Compound  Space group  measured  Method  Bulk modulus K [GPa]
Fe2VSi  Ama2  -  r2SCAN  157
Ca<sub>5</sub>Au<sub>2</sub>Sb  I4/mcm  -  r2SCAN  39
KInSe  Cmcm  -  r2SCAN+rVV10  29
NaInSn<sub>2</sub>Se<sub>2</sub>S<sub>4</sub>  C2/m  -  r2SCAN+rVV10  31
BaCu<sub>2</sub>TiS<sub>4</sub>  P222<sub>1</sub>  -  r2SCAN+rVV10  46
GdSn22NbO48  Cmm2  -  r2SCAN  203
SrV<sub>4</sub>O<sub>10</sub>  P-1  -  r2SCAN+U  100
ScAlZr<sub>2</sub>N<sub>2</sub>  P6<sub>3</sub>/mmc  -  r2SCAN  164
Ti3N4  C2/m  Ti3N4 (I-43d): bulk modulus = 290 GPa (X-ray P-V equation of state in a diamond anvil cell)  r2SCAN  225
Hf<sub>4</sub>TeO<sub>10</sub>  P-1  -  r2SCAN  143
LiPt<sub>2</sub>Al  I4/mmm  -  r2SCAN+rVV10  177
Sr<sub>12</sub>Ca<sub>4</sub>BiAs<sub>3</sub>Te<sub>10</sub>  Pm  -  r2SCAN+rVV10  37
ordered TiGe<sub>0.5</sub>Si<sub>1.5</sub>  C222<sub>1</sub>  -  r2SCAN  141
K3SiPo3  C2/c  -  r2SCAN+rVV10  14
CrIrAu  P4/nmm  -  r2SCAN  179
monoclinic AlNbO<sub>4</sub>  -  -  r2SCAN  193
Cs<sub>3</sub>Sc<sub>7</sub>S<sub>12</sub>  P31m  -  r2SCAN+rVV10  57
Sc<sub>2</sub>Te<sub>3</sub>  R-3m  -  r2SCAN  22
CaN<sub>9</sub>  P-1  -  r2SCAN  21
LaThB<sub>4</sub>C<sub>2</sub>  R-3m  -  r2SCAN  163
Cs2Mg25Te26  P-4m2  -  r2SCAN+rVV10  36
BaY<sub>2</sub>Hf<sub>3</sub>Te<sub>3</sub>  I4/mmm  -  r2SCAN  58
Y<sub>2</sub>O(SeO<sub>3</sub>)<sub>2</sub>  I4/m  -  r2SCAN  20
TiCoGa<sub>4</sub>Ge  P4/mmm  -  r2SCAN  117